Computed values

| crystal | symmetry | system | functional | remark | V/N [Å³/atom] | observed |
|---|---|---|---|---|---|---|
| 2H-tungsten disulfide | - | - | GFN1-xTB (tight binding) | doubtful: it relaxed to a cell whose proportions differ from the given one's by over 8% | 17.1 | volume = 17.68 Å³/atom (diffraction) |
| cubic cadmium metavanadate | Fm-3m | - | DFT (LDA) | - | 11.0 | CdV2O6 (C2/m): volume = 12.01 Å³/atom (diffraction) |
| orthorhombic Cs2In2Br3Cl3 | Fmm2 | - | SevenNet-0 (machine-learned potential) | - | 37.6 | - |
| chalcopyrite CuInSe2 | I-42d | +2% biaxial strain in the (001) plane | SevenNet-l3i5 (machine-learned potential) | - | 25.7 | unstrained CuInSe2 (I-42d): volume = 24.24 Å³/atom (diffraction) |
| hexagonal InCuGa2O4 | P-6m2 | -0.8% biaxial strain in the (10-10) plane | MACE-MPA-0+D3(BJ) (machine-learned potential) | - | 12.0 | - |
| tetragonal Ga2NP | P-4m2 | - | DFT (LDA) | - | 15.0 | - |
| In3NPAs | Imm2 | - | SCAN | - | 22.5 | - |
| monoclinic TiWO5 | Pm | at 5 GPa | PET-OMat-S (machine-learned potential) | - | 12.0 | - |
| monoclinic Sc2GaAlN4 | Cm | -4.5% biaxial strain in the (001) plane | DFT-PBE | - | 10.2 | - |
| orthorhombic CaZrSi2 | Amm2 | -1% biaxial strain in the (001) plane | DFT-PBEsol | - | 19.2 | - |
| ferroelectric LiNbO3 | R3c | - | DFT-PBE | - | 10.9 | volume = 10.63 Å³/atom (293 K, diffraction) |
| tetragonal GdPt2In7 | I4/mmm | - | PBE+U | - | 23.7 | - |
| 1T-platinum diselenide | - | +2% biaxial strain in the (0001) plane | DFT (LDA) | - | 19.5 | unstrained PtSe2 (P-3m1): volume = 20.18 Å³/atom (diffraction) |
| trigonal HfSnS2Se2 | P3m1 | -1.5% biaxial strain in the (0001) plane | PET-MAD-S 1.6+D3(BJ) (machine-learned potential) | - | 23.9 | - |
| monoclinic HfZrSiGe | Pm | - | DFT-PBEsol | - | 17.5 | - |
| tetragonal Pb2HfTiO6 | I4mm | - | DFT-r2SCAN | - | 13.4 | - |
| monoclinic In2Al8P5Sb5 | Cm | +4.5% uniaxial strain along [010] | DFT-PBE | - | 26.7 | - |
| Fe2Pt3 | R-3m | - | SevenNet-0 (machine-learned potential) | - | 13.6 | - |
| rhombohedral Ti2Ge | R-3m | - | DFT-PBE | - | 18.3 | - |
| Ti2Sb | I4/mmm | - | DFT-PBE | - | 19.0 | - |
| NbWSi4 | Amm2 | - | PET-OMat-S (machine-learned potential) | - | 14.5 | - |
| orthorhombic ordered In0.5Ga0.5Se | I222 | - | DFT-PBE | - | 26.6 | - |
| InGaO3 | Cm | +1.5% biaxial strain in the (100) plane | MACE-MPA-0 (machine-learned potential) | - | 12.6 | unstrained InGaO3 (P63/mmc): volume = 11.42 Å³/atom (diffraction) |
| orthorhombic Rb2Pd3Te4 | Fddd | +2% uniaxial strain along [100] | DFT-PBE | - | 33.4 | - |
| monoclinic Nb3CN2 | C2/m | -1.5% biaxial strain in the (001) plane | PET-OMAD-S (machine-learned potential) | - | 10.5 | - |
| rhombohedral Cd7S6Se | R3m | -0.5% biaxial strain in the (0001) plane | Stillinger-Weber (force field) | - | 25.0 | - |
| Hf2ZrTiN4 | R3m | +1.5% uniaxial strain along [11-20] | DFT-PBEsol | - | 11.1 | - |
| tetragonal MnFe4B2Ge | I4/mcm | - | DFT-PBE | - | 10.2 | - |
| orthorhombic FePtNi2 | Pmm2 | - | EAM (force field) | - | 11.7 | - |
| CdBeSeTe | P3m1 | - | DFT-PBE | - | 26.1 | - |
| cubic CoPt | Pm-3m | - | MEAM (force field) | - | 13.2 | CoPt (P4/mmm): volume = 13.34 Å³/atom (diffraction) |
| 2H-silicon carbide | - | +2.4% uniaxial strain along [1-100] | DFT-PBEsol | - | 10.5 | unstrained SiC (P63mc): volume = 10.34 Å³/atom (diffraction) |